compound	space group	system	functional	volume [Å³ per atom]	experiment
NaClF6	R-3m	-	HSE06	14.5	-
Cs2ZrClBr5	I4mm	-	r2SCAN	36.2	-
tetragonal SZO	I4/mcm, No. 140	at 12 gigapascals	rigid-ion Morse (force field)	13.3	SrZrO3 (Pnma) at ambient pressure: volume = 13.79 Å³/atom (diffraction)
Sc2ZrNiCu2Ga3	Imm2, No. 44	-	r2SCAN	15.9	-
BaSr3O3	Imm2, No. 44	-0.5% equibiaxial strain in (001)	r2SCAN	27.7	-
RbMgCuTe2	I-4m2, No. 119	under uniaxial strain of +3% in the [110] direction	OFR2	29.1	-
Ti5Mn4Cu	P4/mmm, No. 123	-	PBEsol	13.0	-
Co3PdNi4	C2/m	+1% biaxial strain in the (100) plane	PBEsol	11.1	-
Ga4PBi3	P-43m	-	r2SCAN	28.6	-
Ag3TaSSe3	R3m, No. 160	+1% equibiaxial strain in (11-20)	PBEsol	28.2	-
LaGe	Cmcm	-	PET-MAD-S 1.6 (machine-learned potential)	26.7	volume = 26.46 Å³/atom (diffraction)
OsCuC5N6O	I4mm, No. 107	-	PET-OMat-S (machine-learned potential)	21.7	-